A neutral C interstitial in WPtAl [I-4m2] (24-atom cell, from the pure elements) was studied in mBEEF (remark: doubtful: it includes the strain energy of another functional's geometry), where its formation energy E_f equals 1.35 eV.
a Sc4ZrZn(110) slab [P4/mmm] (film 4.5 angstroms in thickness) was studied in r²SCAN, where its calculated E_gap equals 0.00 eV.
Within HSE06, a nanosheet of lead iodide (PbI2) [P3m1] (4-layer-thick film) is found to have a calculated E_gap of 3.02 eV. Measurements on PbI2 (R-3m) find a band gap of 2.98 eV (film, 1 layer, scanning tunnelling spectroscopy).
Within HSE06, Cs6RbKAu4P4 [Cm] is found to have a K–neighbour distance averaged over the 15 closest atoms of 3.924 Å and a Rb–neighbour distance averaged over the 15 closest atoms of 3.959 Å.
BaCa4Te5 [C2/m] was studied in TM (remark: doubtful: it includes the strain energy of another functional's geometry), where its formation energy equals -1.72 eV atom⁻¹.
Within PET-MAD-S 1.6 (machine-learned potential), TaRhAl2 [P4/mmm] is found to have a volume per atom of 14.9 Å³ per atom.
Within GGA-PBEsol, a Zn dopant on a Sb site in Cs3SbTe3 [R3m] (1 of 4 replaced) is found to have a total magnetization of the cell of 0.938 μ_B and a maximum local spin moment of 0.095 μ_B.
a EuSnF7(001) slab [P2_1] (film 8.1 angstroms in thickness) was studied in HSE06, where its net spin moment equals 0.67 μB per atom.
The neutral In vacancy in ZnInNO [Pmc2_1] (32-site supercell, all Δμ = 0 relative to the elemental phases) was studied in HSE06 (remark: doubtful: it includes the strain energy of another functional's geometry), where its formation energy E_f equals 6.10 eV.
Bi substituting for Si (site 1 of 3) in VNi2Si3 [P-4m2] (8.33% Bi) was studied in HSE06 (remark: doubtful), where its total magnetization of the cell equals 7.379 μ_B and its maximum local spin moment equals 1.687 μ_B.
Co2Ni2PdSi10 [Imm2] was studied in PET-OMat-S (machine-learned potential), where its transverse acoustic velocity v_T in polycrystalline form equals 2.788 km s⁻¹ and its θ_D from elastic constants equals 392.6 K.
A (110) film of MgRuGa (about 14 Å thick, with Sn for the outermost Ga) was studied in optB88-vdW, where its work function equals 4.18 eV.
The (101) face of anatase (titanium dioxide) (film 3.5 angstroms in thickness) was studied in PBEsol+DMFT, where its largest long-lived d-shell local moment in the paramagnetic state equals 0.000 μ_B and its maximum short-time (τ = 0) d-shell moment equals 1.191 μ_B.
Mg2HgZnS4 [P3m1] was studied in SG4, where its hole effective mass (harmonic mean over directions) equals 0.426 m₀.
Within r²SCAN, an InAl2PSb2(11-20) slab [P3m1] (film 10.7 angstroms in thickness) is found to have an E_surf of 0.45 J/m².
CmPd3 [Pm-3m] was studied in GGA-PBEsol (remark: not the ground state), where its formation energy equals -0.79 eV atom⁻¹.
an AuCd-type MoPt(110) slab (film 4.6 angstroms in thickness) was studied in rMS-RPBEl, where its work function equals 4.65 eV.
Sc2Ni6Ge [C2/m] was studied in r²SCAN, where its calculated E_gap equals 0.00 eV.
An As dopant on a Ni site (site 1 of 2) in CaNi4O8 [R-3m] (1 of 8 replaced) was studied in GGA-PBEsol (remark: doubtful: the moment doesn't fit the electron count, so bands are partly filled on this k-mesh), where its DOS near E_F (about ±0.4 eV) equals 0.398 states/eV per atom, its spin polarization near the Fermi level equals 38.28 %, its total magnetization of the cell equals 4.806 μ_B and its maximum local spin moment equals 1.404 μ_B.
Within HSE06, an Ir dopant on a Pt site (next to 8 Pt and 4 W) in WPt6Ni [P4/mmm] (1 of 24 replaced) is found to have a DOS near E_F (about ±0.4 eV) of 0.482 states/eV per atom, a spin polarization near the Fermi level of -14.72 %, a total magnetization of the cell of 5.486 μ_B and a maximum local spin moment of 1.038 μ_B.
Within AM05, an Au dopant on a Mn site in tetragonal potassium manganese fluoride [I4/mcm] (1 of 8 replaced) is found to have a total magnetization of the cell of 4 μ_B and a maximum local spin moment of 4.528 μ_B.
a Cu2CdGeS3Te(010) slab [Cm] (film 4.0 angstroms in thickness) was studied in HSE06, where its electron affinity equals 3.86 eV.
CuCdHgAlS4 [I-4] was studied in HSEsol, where its hole effective mass (harmonic mean over directions) equals 0.483 m₀.
Within r²SCAN, Rh3Si [I4/mcm] is found to have a calculated E_gap of 0.00 eV.